DFT results

| Crystal | Symmetry | Case | Theory | Remark | Result | measured |
|---|---|---|---|---|---|---|
| triclinic Pb7SnS6Se2 | P-1 | Cu_Pb center (next to 5 S and 1 Se), 1 in 14 | LDA | doubtful: the cells may differ in a second way, such as a distortion that only some of them made, so their differences needn't come from the stated change | theoretical widest gap near the Fermi level 0.328 eV; theoretical gap between filled and empty levels 0.000 eV | - |
| CdHgSSe | Pm | Zn substituting for Cd (site 1 of 2), 1 in 8 | HSE | - | theoretical widest gap near the Fermi level 0.841 eV; theoretical gap between filled and empty levels 0.841 eV | - |
| tetragonal Ag2HgI4 | P-42m | Al_Hg center, 1 in 4 | GGA-PBEsol | - | theoretical widest gap near the Fermi level 0.967 eV; theoretical gap between filled and empty levels 0.000 eV | Ag2HgI4 (I-4): band gap = 2.45 eV (nanostructure, diffuse reflectance) |
| BiTaO4 | P-1 | - | DD-RSH-CAM | - | theoretical widest gap near the Fermi level 4.876 eV; theoretical gap between filled and empty levels 4.876 eV | band gap = 2.77 eV (powder, UV-visible diffuse reflectance) |
| scheelite-type CaMoO4 | I41/a | As_O center, 1 in 16 | HSE12s | doubtful | theoretical widest gap near the Fermi level 1.304 eV | undoped CaMoO4 (I41/a): band gap = 4.76 eV (single crystal, optical absorption edge) |
| trigonal K3V5O14 | P31m | Sn_V center (4-fold site), 1 in 10 | HSE | - | theoretical widest gap near the Fermi level 2.497 eV; net spin moment of the cell 1 μB; largest spin moment on one atom 0.274 μB | - |
| Sc3Ga2Al3N8 | P3m1 | Zn substituting for Ga (site 2 of 2), 1 in 6 | HSE | doubtful: the run may have ended in a false, metastable or unconverged electronic or spin state | theoretical widest gap near the Fermi level 3.187 eV; theoretical gap between filled and empty levels 0.000 eV; largest spin moment on one atom 0.249 μB | - |
| triclinic V2OF4 | P-1 | Va_F^{×} center (3-fold site), 28-atom cell | r2SCAN0 | - | theoretical widest gap near the Fermi level 2.769 eV; theoretical gap between filled and empty levels 2.769 eV; net spin moment of the cell 17 μB; largest spin moment on one atom 2.313 μB | - |
| monoclinic Pb5SSe3Te | Cm | Vac_Se^{×} center (site 2 of 3), 30-atom cell | SCAN+rVV10 | - | theoretical widest gap near the Fermi level 0.449 eV; theoretical gap between filled and empty levels 0.449 eV | - |
| SiCl2 | Pnma | P substituting for Si, 1 in 8 | r2SCAN+rVV10 | doubtful | theoretical widest gap near the Fermi level 0.789 eV | - |
| wolframite-type ScTaO4 | P2/c | - | HSE | - | theoretical widest gap near the Fermi level 5.758 eV; theoretical gap between filled and empty levels 5.758 eV | - |
| rhombohedral Cd8S6SeTe | R3m | Vac_Cd^{×} center (site 5 of 8), 48-atom cell | r²SCAN | - | theoretical widest gap near the Fermi level 0.921 eV; theoretical gap between filled and empty levels 0.000 eV | - |
| tetragonal CuGaSnSe4 | I-4 | Vac_Se^{×} center, 35-atom cell | DD-RSH-CAM | - | theoretical widest gap near the Fermi level 1.775 eV; theoretical gap between filled and empty levels 1.775 eV | undoped CuGaSnSe4 (tetragonal): band gap = 1.42 eV |
| triclinic Pb8Sn2Se5Te5 | P1 | S_Te center (site 2 of 5), 1 in 10 | HISS | - | theoretical widest gap near the Fermi level 0.648 eV; theoretical gap between filled and empty levels 0.648 eV | - |
| HfSn3SSe7 | P3m1 | Sb substituting for Se (site 4 of 7), 1 in 21 | ωB97X | doubtful: a missing or small moment may come from starting with too little spin, or none | theoretical widest gap near the Fermi level 0.260 eV; theoretical gap between filled and empty levels 0.000 eV; net spin moment of the cell 0.000 μB; largest spin moment on one atom 0.000 μB | - |
| orthorhombic NiV2O6 | Amm2 | N_O center (2-fold site), 16.7% N | HSE | doubtful | theoretical widest gap near the Fermi level 1.409 eV | - |
| orthorhombic InGa2AlP4 | Pmm2 | P_In^{×} center, 32-atom cell | GGA-PBEsol | - | theoretical widest gap near the Fermi level 0.306 eV | - |
| monoclinic Ga4Al2P3As3 | Pm | - | r²SCAN | - | theoretical widest gap near the Fermi level 1.605 eV; theoretical gap between filled and empty levels 1.605 eV | - |
| trigonal CdZn5SSe5 | P3m1 | Ga_Zn center (site 1 of 5), 1 in 15 | HSE | - | theoretical widest gap near the Fermi level 1.551 eV; theoretical gap between filled and empty levels 0.000 eV | - |
| orthorhombic KNbO3 | - | Zr_Nb center, 1 in 8 | GGA-PBEsol | - | theoretical widest gap near the Fermi level 2.087 eV; theoretical gap between filled and empty levels 0.000 eV | - |
| Rb6Zn3PTe5 | P-1 | far pair | TPSSh | - | theoretical widest gap near the Fermi level 1.458 eV; theoretical gap between filled and empty levels 0.927 eV; net spin moment of the cell 2 μB; largest spin moment on one atom 0.335 μB | - |
| monoclinic In4GaPAs4 | Cm | O_i^{×} center, 30-atom cell | B1WC | - | theoretical widest gap near the Fermi level 0.864 eV; theoretical gap between filled and empty levels 0.864 eV | - |
| tetragonal Rb2MgZnF6 | P4/mmm | - | evGW@r2SCAN | - | theoretical widest gap near the Fermi level 11.01 eV; theoretical gap between filled and empty levels 11.01 eV | - |
| Ba2YB2O6Cl | P21/m | neutral Ba vacancy (15-fold site), 48-atom cell | WC | doubtful: the moment doesn't fit the electron count, so bands are partly filled on this k-mesh | theoretical widest gap near the Fermi level 4.291 eV; theoretical gap between filled and empty levels 0.000 eV | - |
| LaAlB2O6 | R-3 | S substituting for O, 4.17% S | DSH | - | theoretical widest gap near the Fermi level 7.506 eV; theoretical gap between filled and empty levels 7.506 eV | - |
| cubic AgBC4N4 | P-43m | Zn_Ag center, 14.3% Zn | HSE | - | theoretical widest gap near the Fermi level 5.403 eV; theoretical gap between filled and empty levels 0.000 eV; net spin moment of the cell 1 μB; largest spin moment on one atom 0.035 μB | - |
| In4Se3S | - | Sb_Se center (site 3 of 3) in a sheet, 1 in 12 | LDA | - | theoretical widest gap near the Fermi level 0.802 eV; theoretical gap between filled and empty levels 0.138 eV | - |
| α′-Ga2S3 | Cc | Ta_Ga center (site 2 of 2), 1 in 12 | HSE | - | theoretical widest gap near the Fermi level 1.318 eV; theoretical gap between filled and empty levels 1.249 eV; net spin moment of the cell 2 μB; largest spin moment on one atom 0.952 μB | undoped Ga2S3 (α, monoclinic, Cc): optical gap = 3.44 eV |
| isokite (CaMgPO4F) | - | Vac_Ca^{×} center, 32-atom cell | rVV10 | - | theoretical widest gap near the Fermi level 5.597 eV; theoretical gap between filled and empty levels 0.047 eV | - |
| monoclinic Ba3WO5Cl2 | P21/m | Vac_W^{×} center, 44-atom cell | HSE | - | theoretical widest gap near the Fermi level 2.466 eV; theoretical gap between filled and empty levels 1.413 eV; net spin moment of the cell 2 μB; largest spin moment on one atom 0.513 μB | - |
| ZrW2O8 | - | As_O center (1-fold site) in a sheet, 1 in 24 | HSE12s | doubtful | theoretical widest gap near the Fermi level 1.486 eV | - |
| CdI2-type NiO2 | - | - | HSE06+D3 | - | theoretical widest gap near the Fermi level 2.616 eV; theoretical gap between filled and empty levels 2.616 eV | - |